| Crystal | Symmetry | System | Method | Volume [Å³ per atom] | expt. |
|---|---|---|---|---|---|
| FeCoPtNi | Pmmm | - | PBEsol | 11.9 | - |
| ordered Hf₀.₅Zr₀.₅NiSn | R3m | uniaxial strain ε = -2% along [0001] | PBE | 19.1 | - |
| Ba₂PTaS₆ | R3̄ | - | PBE | 23.1 | - |
| LiGaAs2O7 | C2 | - | PBE | 11.9 | - |
| PbSi₂C₃ | P3m1 | under 6 GPa | LAK | 12.7 | - |
| TiSi₂O₆ | C2 | uniaxial strain ε = -1.2% along [010] | MACE-MPA-0 (machine-learned potential) | 15.1 | - |
| ordered CdS₀.₅Se₀.₅ | P4/nmm | - | rev-vdW-DF2 | 21.8 | - |
| LiAg7 | Fm-3m | -0.8% uniaxial strain along [110] | LDA | 15.7 | - |
| delta′-LiAl₃ | Pm3̄m | - | rev-vdW-DF2 | 16.3 | - |
| Ba₄PbTi₅O₁₅ | P4/mmm | - | PBE | 12.9 | - |
| VMnN | I4₁md | - | CHGNet 0.3.0 (machine-learned potential) | 10.3 | - |
| LiInO₂ | P4/nmm | - | PBE+D3(BJ) | 11.6 | - |
| Nb | Im-3m | - | PBEsol | 17.7 | volume = 17.98 Å³/atom (diffraction) |
| delafossite PdCoO2 | R-3m | -1% uniaxial strain along [11-20] | PET-OMat-S (machine-learned potential) | 10.4 | - |
| orthorhombic BaTiO₃ | - | (001) biaxial strain, ε = -1.6% | PBE | 13.4 | unstrained BaTiO3 (Amm2): volume = 12.87 Å³/atom (diffraction) |
| BiRuO₃ | R3c | (0001) biaxial strain, ε = -1.6% | MACE-MPA-0 (machine-learned potential) | 12.7 | - |
| VNbO₄ | I4̄m2 | (001) biaxial strain, ε = -1% | MACE-MPA-0 (machine-learned potential) | 12.9 | - |
| SbB₅N₆ | R32 | - | GFN1-xTB (tight binding) | 10.2 | - |
| ordered Ta₀.₂Nb₀.₈N | P6̄m2 | - | PET-OMat-S (machine-learned potential) | 11.1 | - |
| ordered Hg₀.₂₅Zn₀.₇₅S₀.₇₅Se₀.₂₅ | P3m1 | - | PBEsol | 21.4 | - |
| Na₃Ag₃O₂I₂ | P4̄m2 | (001) biaxial strain, ε = -2% | MACE-MPA-0 (machine-learned potential) | 20.2 | - |
| LaScBr₄Cl₂ | Pm | uniaxial strain ε = -0.75% along [001] | PET-OMat-S+D3(BJ) (machine-learned potential) | 28.8 | - |
| LaYO₃ | P3m1 | - | BLYP | 15.8 | - |
| CeNO₄ | Cmcm | uniaxial strain ε = -1.5% along [100] | MACE-MPA-0 (machine-learned potential) | 17.2 | - |